Simulation summary

According to DFT (r2SCAN), Sr2HfSnO6 (space group I4/m) (uniaxial [110] strain of -3%) has a calculated smallest direct gap of 4.733 eV. At the revPBE level, MgCd5S6 (space group P3m1) shows a calculated smallest direct gap of 1.468 eV. At the DFT (PBE) level, SnPbSTe (space group R3m) shows a calculated smallest direct gap of 1.399 eV. According to HSE06@PBE, MgZnSe2 (space group R3m) (uniaxial [0001] strain of +1.5%) has a calculated smallest direct gap of 2.586 eV. At the r2SCAN+D3(BJ) level, H2CdO2 (space group P-3m1) (+1% biaxial strain in the (0001) plane, other dimensions held) shows a calculated smallest direct gap of 2.590 eV. According to DFT (PBEsol), InGaZnO4 (space group R3m) (uniaxial [0001] strain of +1.5%) has a calculated smallest direct gap of 1.093 eV. Measurements on unstrained InGaZnO4 (R-3m) find a band gap of 3.27 eV (powder, optical gap). According to DFT (LDA), TiSiO4 (space group Cmmm) (biaxially strained by -1.5% in the (001) plane) has a calculated smallest direct gap of 1.039 eV. According to r2SCAN+rVV10, Al6PAs3Sb2 (space group Cm) (pressure: 4 GPa) has a calculated smallest direct gap of 1.264 eV. According to GW (G0W0 from LDA), CsCl-type RbCl has a calculated smallest direct gap of 7.871 eV. In experiments on RbCl (Fm-3m), the band gap is 8.29 eV. At the HSE06@PBE level, a sheet of WMoSe4 (+1.5% uniaxial strain in its plane, at right angles to a shortest lattice vector) shows a calculated smallest direct gap of 2.058 eV. At the HSEsol level, TiGe (space group F-43m) shows a calculated smallest direct gap of 0.710 eV. According to DFT (r2SCAN), Na5F3Cl2 (space group R-3m) (pressure: 3 GPa) has a calculated smallest direct gap of 5.006 eV.